{"formula": "TiNbRu4Al2", "sg": "Pmm2, No. 25", "xc": "PBEsol", "average volume per atom [A^3/atom]": 14.4}
{"formula": "CsRbTlInTe2", "sg": "Pm, No. 6", "xc": "HSE06", "electron effective mass m* [m0]": 0.47}
{"formula": "C54 TiGe2", "case": "+0.5% biaxial strain in the (001) plane", "experimental value": "unstrained TiGe2 (Fddd): volume = 15.97 Å³/atom (diffraction)", "xc": "optB86b-vdW", "average volume per atom [A^3/atom]": 16.2}
{"formula": "TiSi3C4", "sg": "P-4m2, No. 115", "case": "at 8 GPa", "xc": "r2SCAN", "average volume per atom [A^3/atom]": 10.6}
{"formula": "SnTe", "sg": "Pnma", "case": "at 2 GPa", "experimental value": "SnTe (Fm-3m) at ambient pressure: volume = 31.11 Å³/atom (diffraction)", "xc": "r2SCAN+rVV10", "average volume per atom [A^3/atom]": 30.1}
{"formula": "Mg2CdSc6In3", "sg": "C2/m, No. 12", "case": "+2.4% biaxial strain in the (100) plane", "xc": "r2SCAN", "frequency of the lowest Γ-point optical mode (negative values denote imaginary frequencies) [cm-1]": 42.76}
{"formula": "GaAlB2P4", "sg": "Amm2, No. 38", "case": "on the lattice of GaAlB2As4", "xc": "Hartree-Fock+SOC", "theoretical direct band gap [eV]": 7.314}
{"formula": "P2Te2O7", "sg": "C2/m", "xc": "r2SCAN", "E_f [eV/atom]": -1.10}
{"formula": "Hf2Pt2TlSb", "sg": "I-42d, No. 122", "xc": "r2SCAN", "frequency of the lowest Γ-point optical mode (negative values denote imaginary frequencies) [cm-1]": 76.56, "orientation-averaged phonon thermal conductivity at 300 K [W/mK]": 7.680, "κL perpendicular to c at 300 K [W/mK]": 7.865, "c-axis phonon thermal conductivity κph at T = 300 K [W/mK]": 7.311, "isotopically pure lattice thermal conductivity κ_pure at 300 K, averaged over x, y and z [W/mK]": 7.712}
{"formula": "CoInSi", "sg": "P21/m, No. 11", "case": "+1% biaxial strain in the (010) plane", "xc": "PBEsol+DMFT", "long-time d-shell moment in the paramagnet (maximum over sites) [μB]": 0.119, "largest instantaneous d-shell magnetic moment [μB]": 1.331, "quasiparticle mass enhancement": 1.225}
{"formula": "ZrSi2C3", "sg": "Pmm2, No. 25", "xc": "PET-OMAD-S (machine-learned potential)", "E_f [eV/atom]": -0.02}
{"formula": "HgBe2ZnS2Se2", "sg": "Cmm2, No. 35", "xc": "PBEsol", "isotropic aggregate VP [km/s]": 4.659, "isotropic aggregate VS [km/s]": 2.466, "ΘD (elastic) [K]": 305.9}
{"formula": "RbCdIrBr4Cl2", "sg": "C2", "xc": "PBEsol", "low-frequency dielectric constant": 6.3}
{"formula": "TiFeCoGa", "sg": "F-43m, No. 216", "xc": "r2SCAN", "compression modulus [GPa]": 212}
{"formula": "RhPt2Sn", "sg": "P4/mmm, No. 123", "case": "-1.2% uniaxial strain along [110]", "xc": "HSE06", "frequency of the lowest Γ-point optical mode (negative values denote imaginary frequencies) [cm-1]": 107.3}
{"formula": "KLa2NbO6", "sg": "C2/m, No. 12", "case": "+1.5% biaxial strain in the (010) plane", "xc": "evGW0@r2SCAN", "theoretical direct band gap [eV]": 5.875}
{"formula": "NiAu4Ag", "sg": "P4/mmm, No. 123", "case": "+4.5% shear strain between [100] and [001]", "xc": "PBEsol+DMFT", "long-time d-shell moment in the paramagnet (maximum over sites) [μB]": 0.388, "largest instantaneous d-shell magnetic moment [μB]": 1.009, "quasiparticle mass enhancement": 1.765}
{"formula": "TiVW2N4", "sg": "Pmm2, No. 25", "xc": "r2SCAN", "average volume per atom [A^3/atom]": 9.6}
{"formula": "ZrNbRe2", "sg": "P4/mmm, No. 123", "xc": "mBEEF", "DOS within ~0.2 eV of EF [states/eV per atom]": 0.558, "mean carrier speed at the Fermi energy [10⁵ m/s]": 5.688}
{"formula": "tetragonal CHN", "sg": "I4mm, No. 107", "case": "at 3 GPa", "xc": "HSE06+D3", "frequency of the lowest Γ-point optical mode (negative values denote imaginary frequencies) [cm-1]": 266.8}
{"formula": "NbP2", "sg": "C2/m, No. 12", "case": "-1% biaxial strain in the (001) plane", "xc": "HSE06", "theoretical band gap [eV]": 0.00}
{"formula": "ZrTi2SnS8", "sg": "P2/m", "case": "-0.75% biaxial strain in the (001) plane", "xc": "r2SCAN+D3(BJ)", "frequency of the lowest Γ-point optical mode (negative values denote imaginary frequencies) [cm-1]": -58.12}
{"formula": "PdSe2Br6", "sg": "P-1, No. 2", "case": "at 3 GPa", "xc": "HSE06+D3", "remark": "doubtful: it relaxed to a cell whose proportions differ from the given one's by over 8%", "theoretical band gap [eV]": 2.10}
{"formula": "Sr3MgAg2", "sg": "P4/mmm, No. 123", "xc": "r2SCAN+SOC", "average volume per atom [A^3/atom]": 31.9}